DFT results

| Formula | Space group | System | Method | Atomic volume [Å^3/atom] | experimental value |
|---|---|---|---|---|---|
| 3C-SiC | F-43m | +4.5% biaxial strain in the (111) plane | MEAM (force field) | 11.0 | unstrained SiC (F-43m): volume = 10.35 Å³/atom (diffraction) |
| Na₂InAlSeS₃ | P1 | - | PET-OMat-S (machine-learned potential) | 26.2 | - |